First-principles data

Sr2BiTaO6 [#14] by r2SCAN+rVV10 => enthalpy of formation -2.8 eV per atom
Cs2RbInBr6 [Fm-3m] by HSE => calculated band-gap energy 3.9 eV
Pd2AlSi2 [#139] by r²SCAN => theoretical density 6.16 g/cm³, cohesive energy 4.42 eV per atom, total density of states (TDOS) at EF 0.33 per eV per atom
PbCu2O2 [#14] by r²SCAN => average volume per atom 15 Å³ per atom; vs measured: PbCu2O2 (C2/c): volume 15.08 Å³/atom (diffraction)
RbMnSb [#129] by r2SCAN+rVV10 => theoretical density 4.68 g/cm³, E_compound − E_competing phases -103 meV atom⁻¹, cohesive energy 2.89 eV per atom
BaBi2F8 [Imm2] by GGA-PBE => average volume per atom 15 Å³ per atom
βII-Li2ZnSiO4 by HSE => calculated band-gap energy 5.9 eV
CsRb2As [#59] by HSE => calculated smallest direct gap 1.28 eV